K2NbO4H (Cm) by PBEsol -> density 3.71 g/cm³
CsAu3Se2 (P-3m1) by r2SCAN+rVV10 -> energy of formation -0.5 eV/atom
PbK2H2S3 (C2) by r2SCAN -> net moment 0.0 μB/atom
ScAlSe3 (Pm) by rev-vdW-DF2 -> density 4.02 g/cm³, energy above competing phases 22 meV/atom
SrBaNF (R3m) by PBEsol, harmonic -> lowest optical phonon at Γ (negative if imaginary) by PBEsol 77 cm⁻¹, highest phonon at Γ without the LO shift by PBEsol 418 cm⁻¹, lowest phonon among the waves that double the cell (negative if imaginary) by PBEsol 23 cm⁻¹, most imaginary phonon (negative, or 0 if there is none) by PBEsol 0 cm⁻¹, top of the phonon spectrum by PBEsol 462 cm⁻¹, mean phonon frequency by PBEsol 169 cm⁻¹
LaKGe4 (P-3m1) by PBEsol -> phonon-limited resistivity at 300 K 59 μΩ cm
Na5InO4 (Pmmn) by r2SCAN -> largest Brillouin figure n⁷p²/ρv 12.2 10⁻⁹ m² s/kg, change of the mean refractive index with pressure -1.45 10⁻³ per GPa, largest stress-optic coefficient 5.58 per TPa, largest acousto-optic figure of merit for longitudinal sound 0.90 10⁻¹⁵ s³/kg
AgMoO6As (Pnma) by r2SCAN -> computed band gap 2.0 eV
Pb2TlYb2 (Cmmm) by r2SCAN -> energy of formation -0.5 eV/atom
anhydrite (CaSO4) (Cmcm) by r2SCAN -> net moment 0.0 μB/atom
Zn5Lu3Cs2Ge5 (P3m1) by r2SCAN, from the Fermi surface -> mean plasma frequency 2.76 eV
Hf3N2S (P63/mmc) by r2SCAN+rVV10 -> computed band gap 0.0 eV
Zn2Te3O8 (C2/c) by r2SCAN -> computed band gap 3.9 eV; vs experiment: band gap = 3.75 eV (single crystal, optical absorption)
Li5Au8Sn3 (Pm-3m) by r2SCAN -> logarithmic mean energy of the phonons that couple in r2SCAN 5.8 meV, London penetration depth without defects in r2SCAN 41 nm, coherence length without defects in r2SCAN 550 nm, spread of the superconducting gap over the Fermi surface in r2SCAN 26 %, product of λ and the phonons' mean square energy in r2SCAN 88 meV²
TlCaBa (I4mm), wavelength: 532, thickness: 10 by PBEsol, from the optical spectrum -> plasma energy of the free electrons 3.47 eV
B2 AgCl by r2SCAN -> energy of formation -0.5 eV/atom; vs experiment: AgCl (Fm-3m): formation enthalpy = -127 kJ/mol (298.15 K)
NbLuSr2O6 double perovskite by r2SCAN -> density 6.50 g/cm³, energy above competing phases -47 meV/atom, cohesive energy 6.54 eV/atom
SnCl3 (C2) by r2SCAN+rVV10 -> density 3.22 g/cm³, energy above competing phases 16 meV/atom, cohesive energy 3.03 eV/atom
BaK4P2Se (I4/mcm) by r2SCAN+rVV10 -> holes' distance to the next band at their edge 0.02 eV, electrons' least distance to the next band, among the states near their edge 0.77 eV, holes' least distance to the next band, among the states near their edge 0.00 eV, mean mass of the heavier carrier 0.56 mₑ, contrast between the electrons' and the holes' directions 21.7
Na5SbS4Cl2 (Amm2) by r2SCAN+rVV10 -> net moment 0.0 μB/atom
MnMgGe (P4/nmm) by r2SCAN+rVV10 -> largest atomic moment 3.55 μB, magnetisation 0.00 T, size of the spin polarisation at Fermi level 0.0 %, lead of parallel spins over the best other order -149 meV per magnetic atom; vs experiment: ordered moment = 2.9 μB (powder, for Mn, 2 K, neutron diffraction)
TaKB2O6 (Pmn21) by HSE06 -> computed band gap 5.3 eV
Ir7Mg (Fm-3m) by r2SCAN -> width of the hyperbolic range of photon energy 0.00 eV, chroma C* 0.00, lightness L* 89, redness a* 0.00, yellowness b* 0.00, least plasma energy over polarisations 7.49 eV
AlLa3 (Pm-3m) by PBEsol -> resistivity at 300 K of a square wire 8 nm wide 99.5 μΩ cm